Computed values

compound & space group & case & functional & remark & result & observed \\
\hline
PbSiGe2 & No. 115 & - & PET-OMAD-S (machine-learned potential) & - & highest zone-centre vibration of the computed cell 345.4 cm⁻¹; energy of mixing from SiGe and PbGe in the F-43m structure 67.59 meV/atom & - \\
NbMoN2 & P3m1 & neutral Mo-on-Nb antisite (site 2 of 2), 32-atom cell, from the pure elements & DFT-r2SCAN & - & defect formation energy 1.12 eV & - \\
ScSnSe2I & No. 119 & In_Sn center, 1 in every 5 substituted & DFT-PBEsol & doubtful: it includes the strain energy of another functional's geometry & substitution energy 0.05 eV & - \\
FeCoNi & No. 107 & (100) face, 3.7 Å thick film & DFT-PBE & - & density of states within about 0.2 eV of the Fermi level 1.174 states/eV per atom; spin polarisation near the Fermi level -72.71 %; largest spin moment on one atom 2.869 μB & - \\
Al2SeS & P-3m1 & sheet, 3 layers & DFT-r2SCAN & - & electron affinity 4.11 eV & - \\
CdMgS2 & No. 156 & (11-20) face, 6.1 Å thick film & DFT-PBEsol & - & electron affinity 3.64 eV & - \\
PbCdBr4 & No. 10 & atomically thin sheet, 2-layer stack & rev-vdW-DF2 & - & electron affinity 4.25 eV & - \\
Ru2ZnSi & No. 123 & - & DFT-r2SCAN & - & density of states within about 0.4 eV of the Fermi level 0.730 states/eV per atom & - \\
NbMo3Se8 & Pmm2 & S substituting for Se (site 3 of 4), 1 in 16 & rev-vdW-DF2 & - & substitution energy -0.54 eV & - \\
Ca3Cu2O4Cl2 & No. 139 & (101) face, 11.5 Å thick film & DFT-r2SCAN & doubtful: it includes the strain energy of another functional's geometry & surface energy 0.95 J/m² & - \\
rock-salt SrO & No. 225 & (110) face, 3.6 Å thick film & HSE06@PBE & - & calculated band gap 3.18 eV & bulk SrO (Fm-3m): band gap 5.7 eV \\
MgAg & No. 221 & (110) face, 6.9 Å thick film & revPBE & doubtful & density of states within about 0.2 eV of the Fermi level 0.365 states/eV per atom & - \\
In & No. 194 & (0001) face, 19.0 Å thick film & DFT (LDA) & - & surface energy 0.47 J/m² & In (I4/mmm): mean surface energy 0.63 J/m² (generally measured just below the melting point) \\
Sb4Se3Te3 & Pm & sheet, 1 layer & PBE+D3(BJ) & doubtful & cleavage energy 0.42 J/m² & - \\
SiGe & No. 44 & - & GFN1-xTB (tight binding) & - & volume 23.1 Å³ per atom & - \\
CdCl2 & No. 166 & atomically thin sheet, 2-layer stack & rev-vdW-DF2 & - & cleavage energy 0.20 J/m² & - \\
Zr2CN & No. 123 & Hf_Zr center (next to 6 C), 8.33% Hf substitution & DFT-PBE & - & lattice constant a 3.284 Å; lattice constant c 13.98 Å; mean distance from the doped site to its 6 nearest neighbours 2.337 Å; change in volume per atom -0.330 % & - \\
CdSnAs2 & No. 166 & - & DFT-r2SCAN & - & lattice constant a 3.997 Å; lattice constant c 19.80 Å & - \\
BaNb2V2O11 & No. 166 & Li_i^{0} center, 32 atoms per supercell, pure elements as reference & DFT-PBE & - & defect formation energy -0.85 eV & - \\
MnFePtNi & No. 160 & (11-20) face, 5.3 Å thick film & DFT-PBEsol & not the ground state & work function 4.48 eV & - \\
Mo3Ge2Si4 & C2/m & (001) surface, 6.2 Å film & DFT-PBE & - & density of states within about 0.2 eV of the Fermi level 0.659 states/eV per atom & - \\
Ga2S3 & No. 44 & (100) face, 9.1 Å thick film & MACE-MPA-0 (machine-learned potential) & - & surface energy 0.33 J/m² & - \\
Sn2GeSeTe2 & P3m1 & (11-20) surface, 4.3 Å film & DFT-PBEsol & - & electron affinity 3.88 eV & - \\
YSc3O6 & No. 146 & - & DFT-PBE & - & lattice constant a 5.480 Å; lattice constant c 14.50 Å & - \\